DFT results

Task: estimate the r2SCAN result for cubic Ba2 Fe1 O6 Sb1 in Fm-3m (remark: not the ground state; without LO-TO splitting).
Answer: ω<sub>max</sub>(Γ) 705 cm^-1

Task: estimate the vdW-DF-cx result for monoclinic K2 La1 Te4 Y1 in P2/m.
Answer: hole eff. mass (directional harmonic avg.) 0.394 m0

Task: estimate the r2SCAN result for tetragonal Se1 Te1 Zn2 in I-42d.
Answer: mean atomic volume 25.5 Å³ per atom

Task: estimate the HISS result for rhombohedral Au1 Rh1 S2 in R-3m.
Answer: electron band mass 0.39 m0

Task: estimate the PBEsol result for tetragonal Ga2 In1 Sb3 in I-4m2 (at 2 GPa).
Answer: mean atomic volume 29.4 Å³ per atom

Q: What does r2SCAN give for orthorhombic Hg2 Se1 Te2 Zn1 in Imm2 (at 1.5 GPa)?
A: The mean atomic volume is 30.0 Å³ per atom.

Q: What does r2SCAN+SOC give for cubic Ca2 O7 Ta2 in Fd-3m (-1.5% uniaxial strain along [111])?
A: The mean atomic volume is 12.8 Å³ per atom.
Experiment gives unstrained Ca2 O7 Ta2 (Fd-3m) a volume of 12.67 Å³/atom (diffraction).

Q: What does HSE06 give for hexagonal C2 Si1 Ti1 in P6<sub>3</sub>mc?
A: The calculated VBM–CBM gap is 1.70 eV.

Q: What does r2SCAN give for orthorhombic C1 N3 V1 W3 in Amm2?
A: The dimensionless electron–phonon coupling λ<sub>el</sub>-ph is 0.526 and the electron MFP at 300 K is 5.646 nm.

Task: estimate the r2SCAN result for tetragonal Cu2 Nb1 Ti1 in P4/mmm.
Answer: mean atomic volume 14.3 Å³ per atom

Q: What does optB86b-vdW give for orthorhombic C4 Ti1 V3 in Cmmm?
A: The mean atomic volume is 9.2 Å³ per atom.

Task: estimate the r2SCAN result for Al4AsSb3 in Amm2 (at 1 GPa).
Answer: mean atomic volume 27.4 Å³ per atom

Q: What does r2SCAN give for CuPt-ordered InGaP<sub>2</sub> (+3% biaxial strain in the (10-10) plane)?
A: The energy difference ΔE with respect to the unstrained lattice is 18.93 meV/atom and the average in-plane stress (tensile positive) is 4.294 GPa.

Task: estimate the r2SCAN+rVV10 result for rhombohedral Au1 Ba1 Ir1 Ni1 in R3m.
Answer: DOS within ~0.2 eV of E<sub>F</sub> 0.536 states/eV per atom and avg. Fermi velocity v<sub>F</sub> 3.673 10⁵ m/s

Q: What does PBEsol give for chalcopyrite ZnGeP2 in I-42d (+1% biaxial strain in the (110) plane)?
A: The energy difference ΔE with respect to the unstrained lattice is 2.190 meV/atom and the average in-plane stress (tensile positive) is 1.761 GPa.

Task: estimate the HISS result for tetragonal Ga1 Hf3 Ni2 in P4/mmm.
Answer: mean atomic volume 16.7 Å³ per atom

Q: What does PET-OMAD-S (machine-learned potential) give for orthorhombic Al1 As3 In2 in Cmc2<sub>1</sub>?
A: The mean atomic volume is 26.3 Å³ per atom.

Task: estimate the GAM result for tetragonal Be1 Cd1 Hg2 Te4 in I-4.
Answer: compression modulus 31 GPa

Q: What does PBEsol give for orthorhombic Al1 Sc1 Zr4 in Cmmm?
A: The compression modulus is 91 GPa.

Q: What does r2SCAN give for rhombohedral Co1 Ru1 Si3 V1 in R3m (+1% biaxial strain in the (0001) plane)?
A: The cell length a is 3.864 Å, the unit cell dimension c is 19.66 Å, the density is 5.783 g/cm^3, the avg. NN distance r<sub>NN</sub> is 2.334 Å, the shortest bond length from Si to its first coordination sphere is 2.249 Å and the maximum first-shell bond length around silicon is 2.762 Å.

Q: What does PBEsol give for InAlP2 in I-42d (-3% biaxial strain in the (001) plane)?
A: The lowest zone-centre optic mode frequency (negative when imaginary) is 74.56 cm^-1.

Task: estimate the PET-MAD-S 1.6 (machine-learned potential) result for orthorhombic As4 B2 Ga1 In1 in Amm2.
Answer: θ<sub>D</sub> from elastic constants 385.3 K

Q: What does r2SCAN give for rhombohedral Al3 B2 N4 Sb1 in R3m?
A: The mean atomic volume is 11.4 Å³ per atom.

Q: What does PBEsol give for rhombohedral Al4 As4 In1 P1 in R3m?
A: The mean atomic volume is 23.3 Å³ per atom.

Q: What does LDA give for CrCo3 in Pm-3m?
A: The DOS within ~0.2 eV of E<sub>F</sub> is 1.375 states/eV per atom and the avg. Fermi velocity v<sub>F</sub> is 2.172 10⁵ m/s.

Task: estimate the PBEsol result for Hg7Se5Te2 in R3m (remark: without LO-TO splitting).
Answer: ω<sub>max</sub>(Γ) 171 cm^-1

Task: estimate the rVV10 result for monoclinic Hf1 Se4 W1 in C2/m.
Answer: DOS within ~0.2 eV of E<sub>F</sub> 0.585 states/eV per atom, isotropic shear modulus μ (Hill approximation) 24.85 GPa, E<sub>VRH</sub> 61.73 GPa and ν<sub>H</sub> 0.242

Q: What does rigid-ion Morse (force field) give for rhombohedral Ge1 O6 Sc2 Zn1 in R3 (remark: without LO-TO splitting)?
A: The ω<sub>max</sub>(Γ) is 802 cm^-1.

Q: What does HSE06 give for cubic Al1 Ca1 H6 Na1 in F-43m?
A: The calculated minimum direct band gap is 3.208 eV and the hole eff. mass (directional harmonic avg.) is 0.542 m0.

Task: estimate the SG4 result for hexagonal Au1 Ba1 in P6<sub>3</sub>/mmc.
Answer: DOS within ~0.2 eV of E<sub>F</sub> 0.595 states/eV per atom, avg. Fermi velocity v<sub>F</sub> 4.416 10⁵ m/s, isotropic shear modulus μ (Hill approximation) 15.97 GPa, E<sub>VRH</sub> 42.11 GPa, elastic constant C<sub>11</sub> 55.64 GPa and elastic constant C<sub>12</sub> 29.57 GPa

Q: What does HISS give for MgZnHg2S4 in I-42m (on the lattice of MgCdHg2S4) (remark: without LO-TO splitting)?
A: The ω<sub>max</sub>(Γ) is 297 cm^-1.

Q: What does HSE06 give for Ta7Ir in I4/mmm?
A: The mean atomic volume is 17.3 Å³ per atom.